orthorhombic ordered Cd₀.₂Zn₀.₈S₀.₆Te₀.₄ (Imm2) by Stillinger-Weber (force field) (remark: without LO-TO splitting) → highest-frequency Γ mode without LO–TO splitting 436 cm-1
tetragonal Ti₃Zn₂In (P4/mmm) by MACE-MPA-0 (machine-learned potential) → bulk modulus B 106 GPa
orthorhombic NbTiMo₄ (Cmm2) by PBEsol → lowest zone-centre optic mode frequency (negative when imaginary) 69.13 cm-1
tetragonal LiBiTi₂O₆ (P4mm) by vdW-DF3-opt1 → reciprocal of the direction-averaged inverse hole effective mass 0.526 m0
ZnTiO3 (Cmc21), +1.5% uniaxial strain along [010] by r2SCAN → lowest zone-centre optic mode frequency (negative when imaginary) 31.78 cm-1, one-third of the trace of the high-frequency dielectric tensor 5.488, orientationally averaged refractive index in the long-wavelength limit 2.343
rhombohedral In₂Al₅P₃As₄ (R3m) by r2SCAN → volumetric mass density 3.849 g/cm^3, mean NN distance 2.444 angstrom, lattice parameter a 4.040 angstrom, average nearest-neighbor distance at the 4-coordinate Al site 2.453 angstrom
monoclinic Hf₂GePtS₈ (C2/m) by PBEsol → lowest zone-centre optic mode frequency (negative when imaginary) -89.78 cm-1
tetragonal SrCuGe₃ (I4mm) by PBEsol → volume 19.5 Å^3/atom
γ-SrRh₂As₂, uniaxially strained by +2.4% along [001] by PBEsol (remark: without LO-TO splitting) → highest-frequency Γ mode without LO–TO splitting 255 cm-1
tetragonal Ga₂Te₅ (I4/m), uniaxially strained by +1.2% along [001] by r2SCAN (remark: without LO-TO splitting) → highest-frequency Γ mode without LO–TO splitting 231 cm-1
rhombohedral SrCdO₂ (R-3m) by r2SCAN → formation enthalpy -2.10 eV per atom
orthorhombic HfSi₂C₃ (Imm2) by SevenNet-0 (machine-learned potential) → volume 12.0 Å^3/atom
trigonal TiPb₂O₆ (P-31m) by TM → reciprocal of the direction-averaged inverse hole effective mass 0.654 m0
tetragonal Cs₂YbCl₄ (I4/mmm) by HSE06 (remark: without LO-TO splitting) → highest-frequency Γ mode without LO–TO splitting 228 cm-1
tetragonal ZnAs₂ (I4₁22) by PET-OMAD-S (machine-learned potential) → directionally averaged lattice thermal conductivity κ_L at 300 K 3.552 W m-1 K-1, in-plane (⊥ c) lattice thermal conductivity at 300 K 2.723 W m-1 K-1, phonon thermal conductivity along the c-axis at 300 K 5.209 W m-1 K-1, average κ_L at 300 K (isotopically pure) 3.575 W m-1 K-1
orthorhombic NbMo₄Si (Amm2) by r2SCAN → volume 15.4 Å^3/atom
trigonal MgYAlPb₂ (P3m1) by WC → N(E) within ~0.2 eV of E_F 0.210 states/eV per atom
hexagonal ordered Fr₃SeI₀.₅Br₀.₅ (P-6m2) by HSE06 → calculated lowest direct bandgap 2.163 eV
Mo2Ru3Ni (P3m1), +1.5% shear strain between [11-20] and [1-100] by PET-OMat-S (machine-learned potential) → lowest zone-centre optic mode frequency (negative when imaginary) 65.71 cm-1
monoclinic Li₃TaO₄ (C2/m) by r2SCAN → volume 9.3 Å^3/atom [measured: Li3TaO4 (C2/c): volume 9.43 Å³/atom (293 K, diffraction)]
cubic Mo₆CoCu (Pm-3) by PBEsol → bulk modulus B 258 GPa
tetragonal ordered Ta₀.₆₂₅Nb₀.₃₇₅ (P4/mmm) by r2SCAN → formation enthalpy 0.00 eV per atom
trigonal PdB (P-3m1) by r2SCAN → N(E) within ~0.2 eV of E_F 0.100 states/eV per atom, Hill shear modulus 71.64 GPa, Hill Young's modulus E_H 190.6 GPa, c11 276.8 GPa, c12 130.3 GPa, c13 128.1 GPa
tetragonal Ag₉Li (P4/mmm), using the Ag₉Cu cell parameters by PBEsol (remark: doubtful) → N(E) within ~0.2 eV of E_F 0.254 states/eV per atom
cubic ordered Hf₀.₅Ti₀.₅Mn₂ (F-43m) by WC → net spin moment 0.35 μ_B/atom
orthorhombic Sr₂NiCu (Amm2) by MACE-MPA-0 (machine-learned potential) → bulk modulus B 27 GPa
B20 RuGe (P2₁3), uniaxially strained by +1% along [111] by GW (G0W0 from HSE06) (remark: doubtful) → calculated E_gap 0.52 eV [measured: unstrained RuGe (B20 cubic, P213): band gap 0.15 eV (ceramic, electrical resistivity)]
tetragonal Cu₂ZnHfS₄ (I-42m), (001) in-plane biaxial strain of +1.6%, no out-of-plane cell relaxation by PBEsol (remark: doubtful) → one-third of the trace of the high-frequency dielectric tensor 8.470, orientationally averaged refractive index in the long-wavelength limit 2.910
tetragonal ZnHfSb (P4/nmm) by PET-OMAD-S (machine-learned potential) → volume 20.6 Å^3/atom
rhombohedral ordered Cd₀.₅Zn₀.₅S₀.₇₅Te₀.₂₅ (R3m), (0001) in-plane biaxial strain of -3%, no out-of-plane cell relaxation by LDA → strain energy 19.72 meV/atom, mean in-plane stress σ_∥ (positive = tensile) -4.818 GPa
trigonal LaAu₂ZnAl₂ (P-3m1) by SevenNet-0 (machine-learned potential) (remark: without LO-TO splitting) → highest-frequency Γ mode without LO–TO splitting 256 cm-1
hexagonal TiS₂ (P6₃mc) by vdW-DF3-opt2 → N(E) within ~0.2 eV of E_F 0.208 states/eV per atom